Simulation summary

## NiPtAl [I4mm]
PET-OMat-S (machine-learned potential) results
remark: without LO-TO splitting
highest optical phonon frequency at Γ: 322 1/cm

## zinc-blende GaAs [F-43m]
LDA results
remark: without LO-TO splitting
highest optical phonon frequency at Γ: 272 1/cm
experimental value: highest zone-centre phonon 268.2 cm⁻¹ (far-infrared ellipsometry)